{"formula": "Nb2Pt3Ru", "sg": "R-3m, no. 166", "xc": "PET-OMat-S (machine-learned potential)", "bulk modulus [GPa]": 232}
{"formula": "Ag3Cu3Pt2", "sg": "R-3m, no. 166", "case": "SL with (m, n) = (1, 1)", "xc": "PET-OMat-S (machine-learned potential)", "bulk modulus [GPa]": 139}
{"formula": "CaSSeY", "sg": "P4/mmm, no. 123", "case": "SL with (m, n) = (1, 1)", "xc": "hybrid DFT (HSE06)", "computed band gap [eV]": 0.00}
{"formula": "Pt2Rh", "sg": "I4/mmm, no. 139", "xc": "DFT (r2SCAN)", "formation energy [eV per atom]": -0.01}
{"formula": "K6OSSe", "sg": "P3m1, no. 156", "case": "SL with (m, n) = (1, 1)", "xc": "hybrid DFT (HSE06)", "remark": "doubtful: it includes the strain energy of another functional's geometry", "formation energy [eV per atom]": -1.07}
{"formula": "zinc-blende ZnSe", "sg": "F-43m, no. 216", "xc": "Stillinger-Weber (force field)", "volume [Å³ per atom]": 22.8, "expt.": "volume 22.76 Å³/atom (diffraction)"}
{"formula": "NbO8TaY2", "sg": "P2/c, no. 13", "case": "SL with (m, n) = (2, 2)", "xc": "DFT (r2SCAN)", "volume [Å³ per atom]": 12.3}
{"formula": "Ta3Ti3WIr5", "sg": "Cmmm", "case": "2 + 2 superlattice", "xc": "DFT-PBEsol", "computed band gap [eV]": 0.00}
{"formula": "Ca3OSn2Sr3", "sg": "P-3m1, no. 164", "case": "SL with (m, n) = (2, 2)", "xc": "DFT-PBEsol", "computed band gap [eV]": 0.00}
{"formula": "SnSe2", "sg": "I-42d", "xc": "MVS", "median energy of the optical transitions [eV]": 5.670}
{"formula": "ScCoC2", "sg": "Amm2", "xc": "DFT-PBEsol", "volume [Å³ per atom]": 10.2}
{"formula": "BrCeSe", "sg": "P4/nmm, no. 129", "xc": "DFT-PBEsol", "magnetic moment [μB per atom]": 0.32}
{"formula": "Ba4ZnCd", "sg": "P4/mmm", "case": "1 + 1 superlattice", "xc": "r2SCAN+D4", "remark": "doubtful: it includes the strain energy of another functional's geometry", "formation energy [eV per atom]": -0.18}
{"formula": "CaIrO3-type magnesium metagermanate", "xc": "DFT (r2SCAN)", "median energy of the optical transitions [eV]": 11.62}
{"formula": "BaSrOTe", "sg": "P4/nmm", "case": "1 + 1 superlattice", "xc": "hybrid DFT (HSE06)", "volume [Å³ per atom]": 29.7}
{"formula": "ordered PbSe0.5S0.5", "sg": "P4/nmm, no. 129", "case": "SL with (m, n) = (2, 2)", "xc": "DFT-PBEsol", "density [g/cm³]": 8.050, "mean distance to the nearest neighbour [Å]": 2.956, "lattice constant a [Å]": 4.245, "lattice constant c [Å]": 12.03, "mean distance from Se to its 6 nearest neighbours [Å]": 3.024, "mean distance from S to its 6 nearest neighbours [Å]": 2.984}